DFT results

compound, symmetry, system, lab value, method, remark, result
Pd2TeSeS2, P1, -1% biaxial strain in the (001) plane, -, hybrid DFT (HSE06), -, theoretical band gap 1.36 eV
CO2, P4_2/mnm, -, CO2 (Pa-3): Poisson's ratio 0.26 (80 K), HSE06+D3, -, elastic constant C33 11.13 GPa; elastic constant C44 6.40 GPa; Poisson's ratio (Hill average) 0.310
Au2Ta, Immm, -, -, TM, doubtful: it includes the strain energy of another functional's geometry, formation energy -0.04 eV/atom
W3SnSe5Te3, P3m1, -, -, TM, doubtful: it includes the strain energy of another functional's geometry, formation energy -0.10 eV/atom
AlGaCu2Se4, Aem2, +1.2% biaxial strain in the (001) plane, "unstrained CuAl0.5Ga0.5Se2 (alloy): band gap 2.21 eV (single crystal, 10 K, from A exciton series, wavelength-modulated reflectivity)", DFT (r2SCAN), doubtful: the gap is so narrow that the bands may be crossed or inverted, theoretical band gap 0.11 eV
Hg4Te2SSe, Cm, -, -, DFT (PBEsol), -, formation energy -0.14 eV/atom
Ruddlesden–Popper Ti2Sr3O7, I4/mmm, -0.75% biaxial strain in the (100) plane, -, hybrid DFT (HSE06), -, "theoretical smallest direct gap 3.743 eV; energy relative to the unstrained cell 1.705 meV/atom; mean in-plane stress, positive in tension -2.514 GPa"
Pd9FeTi2, P4/mmm, +1.5% shear strain between [001] and [100], -, HSE12s, -, density of states within about 0.4 eV of the Fermi level 0.193 states/eV per atom; spin polarisation near the Fermi level 9.21 %; largest spin moment on one atom 4.113 μB